DFT results

MgBeZn$_{4}$Se$_{6}$ [P3m1]
functional: revM06
computed VBM–CBM gap: 4.4 eV

1T-SnSe2 [P-3m1], +0.75% uniaxial strain along [1-100]
functional: HSE12
computed VBM–CBM gap: 1.5 eV
measured: unstrained SnSe2 (P-3m1): band gap 1.2 eV (300 K, optical absorption)

LaFBrI [R3m]
functional: PET-MAD-S 1.6+D3(BJ) (machine-learned potential)
remark: without LO-TO splitting
ω$_{max}$(Γ): 280 1/cm

TaRhNiMn [I$\bar{4}$m2]
functional: optB88-vdW
net magnetic moment μ: 0.0 Bohr magnetons per atom

Cs2BaZn2Se4 [C2/m]
functional: PBEsol
remark: doubtful
hole conductivity effective mass (directional harmonic mean): 0.704 mₑ

LiNaNb$_{2}$O$_{6}$ [Pmm2]
functional: MACE-MPA-0 (machine-learned potential)
Voigt–Reuss–Hill shear modulus: 43.30 GPa
E$_{Hill}$: 108.4 GPa
Poisson's ratio (Hill): 0.251
longitudinal acoustic velocity (polycrystalline average): 5.814 km/s
transverse wave speed c$_{T}$ in a polycrystalline solid: 3.350 km/s
θ$_{D}$^el: 466.1 K

TiMoN [Pmn21]
functional: LDA
density of states within about 0.2 eV of the Fermi energy: 0.543 states/eV per atom

BaCa$_{2}$O$_{3}$ [Immm]
functional: rigid-ion Morse (force field)
atomic volume: 17 Å³/atom